Calculated properties

VWGe2Si2 in P4/mmm / optB88-vdW / average volume per atom: 14.5 Å3/atom
cadmium manganese telluride (CdMnTe2) in Cm, under uniaxial strain of +3% in the [100] direction / HSE06 / net magnetization: 0.00 μ_B/atom
ordered Ge0.5Si0.5O2 in P2_1/c, +1% strain along the [100] axis, no transverse cell relaxation / rigid-ion Morse (force field) / energy difference ΔE with respect to the unstrained lattice: 1.351 meV per atom / axial stress under uniaxial loading (tensile positive): 4.682 GPa
chromium telluride (Cr2Te3) in R-3, under uniaxial strain of +1.2% in the [0001] direction / LDA / maximum atom-resolved spin moment: 2.507 Bohr magnetons / energy difference ΔE with respect to the unstrained lattice: 0.463 meV per atom / axial stress under uniaxial loading (tensile positive): 0.607 GPa [observed: Cr2Te3 (P-31c): ordered moment 2.78 μB (for Cr, the largest of three Cr sites, by neutron scattering, on a single crystal)]
B2 AlIr / PBE (remark: without LO-TO splitting) / maximum zone-center phonon frequency (no LO-TO splitting): 278 1/cm
rock-salt LuS / PBE / bulk modulus B0: 103 GPa
ordered Sn0.5Ge0.5O in P4/nmm / PBE0@PBE / calculated VBM–CBM gap: 2.17 eV
Pb4SnS3Se2 in I4mm, +0.5% uniaxial strain along [100] / r²SCAN / c-axis length: 30.29 Å / calculated density: 7.234 g/cm³ / ⟨dNN⟩: 2.889 Å / min. Sn–1NN distance: 2.736 Å / distance from tin to the furthest atom in its first coordination sphere: 3.268 Å / mean lateral strain ε_lat: -0.140 %
polar orthorhombic ZrO2 / r²SCAN / directional harmonic mean hole mass ⟨1/mh*⟩⁻¹: 1.930 mₑ
Ga3AlN4 in P3m1, +1% biaxial strain in the (0001) plane / GFN1-xTB (tight binding) / lowest zone-center optical phonon frequency (negative if imaginary): 72.01 1/cm
wurtzite CdS in P63mc / PBE (remark: doubtful) / static dielectric constant ε0: 10.0 [observed: static permittivity 9.12]
ordered CdSe0.5S0.25Te0.25 in Pmm2 / PBE / average volume per atom: 30.3 Å3/atom
tin lead germanide (SnPbGe2) in P-4m2, biaxially strained by -1.5% in the (110) plane / r²SCAN (remark: doubtful) / density of states within about 0.2 eV of the Fermi energy: 0.069 states/eV per atom
SbSBr in Pnma, +0.75% biaxial strain in the (001) plane / PBE+D3(BJ) / lattice constant a: 8.242 Å / lattice parameter b: 3.959 Å / c-axis length: 9.651 Å / calculated density: 4.929 g/cm³ / ⟨dNN⟩: 2.653 Å / min. Sb–1NN distance: 2.510 Å [observed: SbSBr (Pnma): a = 8.2, b = 3.95, c = 9.7 Å (diffraction, on the paper's own axes); unstrained SbSBr (Pnma): density 4.94 g/cm³ (298 K, X-ray)]
Sr2SbTaO6 in I4/m / LDA / average volume per atom: 13.8 Å3/atom
aluminum nitride (AlN) in P6_3/mmc, initialized in the NiAs-type phase / TPSS / average volume per atom: 8.6 Å3/atom [observed: AlN (P63mc): volume 10.43 Å³/atom (diffraction)]
indium sulfide (In2S3) in R-3 / HSE03 / calculated smallest valence-to-conduction band gap at the same k-point: 1.162 eV [observed: In2S3 (β, I41/amd): smallest direct gap 2.03 eV (300 K, optical)]
NaCl-type LiH, under uniaxial strain of -3% in the [110] direction / MACE-MPA-0 (machine-learned potential) (remark: without LO-TO splitting) / maximum zone-center phonon frequency (no LO-TO splitting): 729 1/cm [observed: unstrained LiH (Fm-3m): highest zone-centre phonon 590.4 cm⁻¹ (zone-centre TO phonon)]
hafnium zirconium titanium nitride (Hf2Zr3TiN6) in P3m1, biaxially strained by -3.6% in the (0001) plane / PW91 / density of states within about 0.4 eV of the Fermi energy: 0.321 states/eV per atom
cobalt nickel silicide (CoNiSi4) in R-3m, under uniaxial strain of -2% in the [11-20] direction / MACE-MPA-0 (machine-learned potential) / average volume per atom: 13.1 Å3/atom
ordered MgSi0.5Ge0.5O3 in R3, biaxially strained by +0.5% in the (0001) plane / LDA / lattice constant a: 4.845 Å / c-axis length: 13.45 Å / calculated density: 4.468 g/cm³ / ⟨dNN⟩: 1.845 Å / min. Si–1NN distance: 1.769 Å / distance from silicon to the furthest atom in its first coordination sphere: 1.839 Å
lanthanum scandium aluminum oxide (LaScAl2O6) in P4/mmm / PBE / lattice constant a: 3.732 Å / c-axis length: 7.454 Å / calculated density: 5.339 g/cm³ / ⟨dNN⟩: 2.001 Å / min. Sc–1NN distance: 2.579 Å / distance from scandium to the furthest atom in its first coordination sphere: 2.639 Å
Pt-Ni compound PtNi2 in I4/mmm / r²SCAN / density of states within about 0.2 eV of the Fermi energy: 1.124 states/eV per atom / Fermi-surface average of vF: 3.489 10⁵ m/s / spin polarization P close to the Fermi level: -68.96 % / maximum atom-resolved spin moment: 0.872 Bohr magnetons
CsAlSiO4 in Pna21 / HSE06 / calculated VBM–CBM gap: 6.45 eV